When monoclinic CuMgBO$_3$ (No. 11) is calculated with HSE, the calculated smallest direct band-gap energy E$_g$,dir is 2.68 eV.
When orthorhombic TlCa$_2$SbTe$_4$ (No. 65) is calculated with DFT-LDA, the ΔE$_f$ is -0.94 eV/atom.
We ran HSE on tetragonal LiInBr$_2$ (No. 122) and found that its calculated band gap is 3.21 eV.
When trigonal MgMn$_2$Bi$_2$ (No. 164) is calculated with HSE, the calculated smallest direct band-gap energy E$_g$,dir is 0.60 eV.
We ran r2SCAN+D4 on WMoO6 (P21/m) and found that its net spin moment is 0.00 μB per atom.
We ran r²SCAN on monoclinic Mn$_{13}$ZnSi$_{21}$P (No. 5) and found that its site magnetic moment (max.) is 1.03 Bohr magnetons and its magnetic polarization J is 0.00 T.
When cubic CaPtBi (No. 216) is calculated with isotropic Eliashberg theory in PBEsol, the T$_c$ (isotropic Migdal–Eliashberg) is 0.4 K.
When Ba2InTaO6 (Fm-3m) is calculated with r2SCANh, the calculated band gap is 5.70 eV.
When tetragonal BaB$_2$S$_4$ (No. 125) (temperature: 300) is calculated with r2SCAN+rVV10, the lattice contribution to the thermal conductivity at room temperature, maximized over direction (Boltzmann equation, r2SCAN functional) is 19.69 W/(m·K), the smallest principal value of the lattice thermal conductivity tensor at room temperature from r²SCAN with van der Waals interactions is 3.18 W/(m·K), the maximum-to-minimum directional phonon thermal conductivity ratio at room temperature from vdW-corrected r²SCAN is 6.2, the lattice contribution to the thermal conductivity at room temperature (directional average, single isotope per element, r2SCAN + BTE) is 9.12 W/(m·K), the mean phonon Γ/ω (r2SCAN+vdW, 300 K) is 1.5 % and the Wigner coherence term as a fraction of the total lattice thermal conductivity at room temperature (r2SCAN, Boltzmann transport) is 2 %.
When CaAg2Sn2Te4 (R-3m) is calculated with GGA-PBE, the ΔE$_f$ is -0.49 eV/atom.
We ran r2SCAN+rVV10 on cubic Pt$_2$Ga$_3$Al (No. 224) and found that its spectral width of the hyperbolic region is 0.00 eV and its lowest plasma energy ħω_p over all polarisations is 8.03 eV.
When orthorhombic potassium monoxide (K$_2$O) (No. 62) is calculated with HSE06+D3, the net spin moment is 0.00 μB per atom.
When rhombohedral AlCrO$_3$ (No. 161) is calculated with r²SCAN, the TD-DFT optical penetration depth δ$_p$ at λ = 30.4 nm is 15.8 nm, the TD-DFT optical penetration depth δ$_p$ at λ = 58.4 nm is 5.3 nm, the 30.4 nm reflectivity calculated with time-dependent DFT is 1.21 % and the 58.4 nm reflectivity calculated with time-dependent DFT is 18.1 %.
We ran PBEsol with the coupling to phonons on monoclinic Ba$_2$Tl$_3$Ga (No. 8) and found that its Sommerfeld constant γ is 4.15 mJ/(mol K²).
When tetragonal Rb$_2$AgPdCl$_5$ (No. 107) is calculated with HSE, the volume per atom is 31.2 Å^3/atom.
Experimentally, SiS2 (Ibam) has a volume of 24.65 Å³/atom (diffraction). When orthorhombic silicon(IV) sulfide is calculated with r2SCAN+D3, the volume per atom is 24.3 Å^3/atom.